Formula  Space group  Case  Functional  Remark  Result  experiment
H4La2Po  R-3m, #166  neutral interstitial La, simulation box of 49 atoms  DFT-HSE06  -  theoretical max. energy gap near E_F 0.780 eV; theoretical HOMO-LUMO energy gap ΔE_HL 0.000 eV; net magnetic moment of the simulation cell (spin only) 1 Bohr magnetons; highest spin magnetic moment among all atomic sites 0.276 Bohr magnetons  -
AsKZn  P-6m2, #187  substitutional P impurity at the As site, 1 out of 12  HISS+SOC  -  theoretical max. energy gap near E_F 1.364 eV; theoretical HOMO-LUMO energy gap ΔE_HL 1.364 eV  -
Cu2F2H3KO8P2  C2/m, #12  neutral O vacancy defect (site 2 of 3), simulation box of 36 atoms  DFT-HSE06  doubtful  theoretical max. energy gap near E_F 2.592 eV  -
Cu2O2ScSe2Y  P4mm, #99  substitutional La impurity at the Y site, 1 out of 4  HISS+SOC  -  theoretical max. energy gap near E_F 2.341 eV; theoretical HOMO-LUMO energy gap ΔE_HL 2.341 eV  -
Cd2OS  P3m1, #156  neutral S vacancy defect, simulation box of 36 atoms  MGGAC  -  theoretical max. energy gap near E_F 0.818 eV; theoretical HOMO-LUMO energy gap ΔE_HL 0.818 eV  -
Mg2O3Zn  Cmmm, #65  -  WC  -  theoretical max. energy gap near E_F 2.280 eV; theoretical HOMO-LUMO energy gap ΔE_HL 2.280 eV  -
S5SeZn6  C2, #5  neutral Se antisite on the S site (site 1 of 3), simulation box of 36 atoms  DFT-HSE06  -  theoretical max. energy gap near E_F 3.044 eV; theoretical HOMO-LUMO energy gap ΔE_HL 3.044 eV  -
Al2AsBP2  P3m1, #156  -  evGW@r2SCAN  -  theoretical max. energy gap near E_F 2.002 eV; theoretical HOMO-LUMO energy gap ΔE_HL 2.002 eV  -
Ag2GaS4Sc  I-4, #82  substitutional Hg impurity at the Ga site, 1 out of 5  DFT-HSE06  -  theoretical max. energy gap near E_F 2.763 eV; theoretical HOMO-LUMO energy gap ΔE_HL 0.000 eV  -
BMg3N3  P63/mmc, #194  substitutional Se impurity at the B site, 12.5% Se doping  WC  -  theoretical max. energy gap near E_F 0.749 eV; theoretical HOMO-LUMO energy gap ΔE_HL 0.282 eV  -
HfSe3  -  substitutional I impurity at the Se site (3-fold site) in a sheet, 1 out of 48  DFT-HSE06  -  theoretical max. energy gap near E_F 0.662 eV; theoretical HOMO-LUMO energy gap ΔE_HL 0.000 eV  -
ordered Sc0.375Ga0.375Al0.25N  P-4, #81  neutral Sc antisite on the Ga site (site 2 of 2), simulation box of 32 atoms  evGW0@r2SCAN  -  theoretical max. energy gap near E_F 4.328 eV; theoretical HOMO-LUMO energy gap ΔE_HL 4.328 eV  -
Rb2Sb2Sn  C2/c, #15  substitutional S impurity at the Sb site, 1 out of 12  DFT-r2SCAN  -  theoretical max. energy gap near E_F 0.405 eV; theoretical HOMO-LUMO energy gap ΔE_HL 0.405 eV  -
In5Al3P3As5  Pm  Te substituting for As (site 5 of 5), 1 in 10  DFT-HSE06  -  theoretical max. energy gap near E_F 1.370 eV; theoretical HOMO-LUMO energy gap ΔE_HL 0.000 eV  -
AlCl6Cs2Li  P-3m1, #164  -  r2SCAN50  -  theoretical max. energy gap near E_F 9.316 eV; theoretical HOMO-LUMO energy gap ΔE_HL 9.316 eV  -
NbCoGe  F-43m  Zr substituting for Nb, 1 in 8  DFT-PBEsol  -  theoretical max. energy gap near E_F 1.024 eV; theoretical HOMO-LUMO energy gap ΔE_HL 0.000 eV  -
C2Co3O10Se2  C2/m, #12  -  DFT-HSE06  -  theoretical max. energy gap near E_F 3.829 eV; theoretical HOMO-LUMO energy gap ΔE_HL 3.829 eV; highest spin magnetic moment among all atomic sites 2.721 Bohr magnetons  -
ordered Mg0.2Zn0.8O  Immm, #71  substitutional Ag impurity at the Zn site (site 2 of 2), 1 out of 20  DFT-PBEsol  doubtful  theoretical max. energy gap near E_F 0.532 eV  Mg0.2Zn0.8O (wurtzite, P63mc): band gap = 3.58 eV (film, 300 K, UV-Vis transmittance and reflectance)
Al2CdO6Sn  P-3m1, #164  neutral O vacancy defect (next to 1 Al), simulation box of 30 atoms  PBEsol0  -  theoretical max. energy gap near E_F 2.149 eV; theoretical HOMO-LUMO energy gap ΔE_HL 2.149 eV  -
BrCl2MnRb  I4/mcm, #140  neutral Br antisite on the Mn site, simulation box of 40 atoms  DD-r2SCANH  -  theoretical max. energy gap near E_F 1.154 eV; net magnetic moment of the simulation cell (spin only) 2 Bohr magnetons; highest spin magnetic moment among all atomic sites 4.598 Bohr magnetons  -
CrS4Se2W2  P3m1, #156  -  r2SCAN-L  -  theoretical max. energy gap near E_F 0.635 eV; theoretical HOMO-LUMO energy gap ΔE_HL 0.635 eV  -
CuBC4N4  P-43m  Ta substituting for Cu, 1 in 4  DFT-r2SCAN  -  theoretical max. energy gap near E_F 1.398 eV; theoretical HOMO-LUMO energy gap ΔE_HL 0.903 eV  -
BaCuO7P2  P-1, #2  substitutional Sr impurity at the Ba site, 1 out of 4  HSE12  doubtful  theoretical max. energy gap near E_F 4.982 eV  -
HgS3Zn2  R3, #146  -  AK13  -  theoretical max. energy gap near E_F 2.145 eV; theoretical HOMO-LUMO energy gap ΔE_HL 2.145 eV  -